DFT results

When CaMg2N2 (calcium magnesium nitride) [P-3m1, #164] is calculated with QSGW, the calculated band gap is 4.47 eV. Experimentally, it has a band gap of 3.2 eV (trigonal P-3m1, powder, 300 K, diffuse reflectance). We ran r2SCAN meta-GGA on CoSn-type PtTl and found that its magnetic moment is 0.00 μB per atom. We ran the study of doping limits (r2SCAN, against HSE06's band edges) on CuZn2InSe4 [I-42m, #121] and found that its n-type doping limit below the conduction-band bottom is 0.173 eV and its p-type doping limit above the valence-band top is 0.30 eV. When Rh3ZnAl2 (01-12) [P-3m1, #164] is calculated with the study of adsorption in HSE06+D4 (starting from r2SCAN's structures), the adsorption energy of H by HSE06+D4 is -0.64 eV, the adsorption energy of CO by HSE06+D4 is -2.222 eV and the adsorption energy of H less that of CO by HSE06+D4 is 1.58 eV.